{"compound": "Ac₃InLa₂Ni₂Pd₂", "space_group": "P2/m", "method": "r2SCAN", "V/N [Å³ per atom]": 26.9}
{"compound": "BaBiK₁₂S₂₅Y₁₃", "space_group": "P1", "method": "r2SCAN", "V/N [Å³ per atom]": 26.4}
{"compound": "Ge₂Li₃S₈Y₇", "space_group": "P1̄", "method": "r2SCAN", "V/N [Å³ per atom]": 21.9}
{"compound": "AgSe₇SiY₃", "space_group": "P6₃", "method": "r²SCAN+rVV10", "V/N [Å³ per atom]": 23.2}
{"compound": "Al₃As₃MgTe", "space_group": "P3m1", "method": "r²SCAN+rVV10", "V/N [Å³ per atom]": 23.6}
{"compound": "Co12Ni17", "space_group": "I-43m", "method": "r2SCAN", "V/N [Å³ per atom]": 10.8}
{"compound": "NaInGeSe4", "space_group": "I222", "method": "r²SCAN+rVV10", "V/N [Å³ per atom]": 27.9}
{"compound": "Ba6WO6F6", "space_group": "R-3", "method": "r²SCAN+rVV10", "V/N [Å³ per atom]": 18.7}
{"compound": "CaNa₁₂O₇", "space_group": "R3̄", "method": "r²SCAN+rVV10", "V/N [Å³ per atom]": 14.7}
{"compound": "lithium tungstate(II)", "experiment": "volume 10.73 Å³/atom (diffraction)", "method": "r2SCAN", "V/N [Å³ per atom]": 10.7}
{"compound": "Ga₂NaPt", "space_group": "Pnma", "method": "r²SCAN+rVV10", "V/N [Å³ per atom]": 18.1}
{"compound": "Co₁₆Ge₁₂MoNb₁₅Si₄", "space_group": "I4̄3m", "method": "r2SCAN", "V/N [Å³ per atom]": 15.0}